HgCd₃S₃Se in P3m1
functional: Stillinger-Weber (force field)
volume per atom: 25.6 Å³/atom

Mg2SeTe in R3m, -3.6% biaxial strain in the (0001) plane
functional: HSE12
volume per atom: 28.3 Å³/atom

vanadium digermanide in I4/mmm
functional: r2SCAN
density: 7.506 g cm⁻³
average nearest-neighbor distance ⟨d_NN⟩: 2.638 angstrom
lattice constant a: 3.259 angstrom
lattice parameter c: 8.175 angstrom
average V-site bond length (10 nearest neighbors): 2.677 angstrom

rock-salt indium monophosphide in Fm-3m
functional: r2SCAN
lattice constant a: 5.497 angstrom
density: 5.829 g cm⁻³
average nearest-neighbor distance ⟨d_NN⟩: 2.749 angstrom
average distance d_avg from P to the 6 nearest atoms: 2.749 angstrom
experiment: InP (cubic, F-43m): density = 4.81 g/cm³ (300 K)

PdFeRe in P3m1
functional: PBEsol
remark: not the ground state; doubtful
second-order elastic constant C13: 137.1 GPa
second-order elastic constant C33: 507.2 GPa
second-order elastic constant C44: 102.6 GPa
Voigt-Reuss-Hill Poisson ratio ν_VRH: 0.300
longitudinal wave velocity of the polycrystalline aggregate: 5.590 km s⁻¹
transverse wave speed c_T in a polycrystalline solid: 2.985 km s⁻¹

AlWSrBaO₆ in F-43m
functional: PET-MAD-S 1.6 (machine-learned potential)
transverse wave speed c_T in a polycrystalline solid: 3.768 km s⁻¹
Debye temperature from elastic constants: 544.3 K

CaAg2In in Fm-3m, at 3 GPa
functional: PBEsol
volume per atom: 19.9 Å³/atom

BiIn₂SbSe₄ in P2/m
functional: SOGGA
bulk elastic modulus: 44 GPa

stannite copper cadmium germanium selenide in I-42m, [100] axis strained uniaxially by +1.6%
functional: r2SCAN
lattice parameter c: 11.01 angstrom
density: 5.628 g cm⁻³
average nearest-neighbor distance ⟨d_NN⟩: 2.442 angstrom
shortest center-to-vertex distance in the Se coordination polyhedron: 2.408 angstrom
first-shell Se bond distance (max.): 2.668 angstrom
avg. transverse strain ε_T: -0.626 %
experiment: unstrained Cu2CdGeSe4 (tetragonal stannite, I-42m): a = 5.748, c = 11.053 Å (diffraction); unstrained Cu2CdGeSe4 (α, stannite type, I-42m): density = 5.45 g/cm³

VZnCuO₄ in Cmcm
functional: r2SCAN
density: 5.273 g cm⁻³
average nearest-neighbor distance ⟨d_NN⟩: 1.810 angstrom
lattice constant a: 5.711 angstrom
unit-cell edge length b: 8.652 angstrom
lattice parameter c: 6.217 angstrom
average distance d_avg from Zn to the 6 nearest atoms: 2.106 angstrom

Ni₃RuSi₈ in Pm-3m
functional: GFN1-xTB (tight binding)
remark: without LO-TO splitting
ω_max(Γ): 300 cm⁻¹

Ag₃CuBr₄ in P-43m
functional: MS0
volume per atom: 28.4 Å³/atom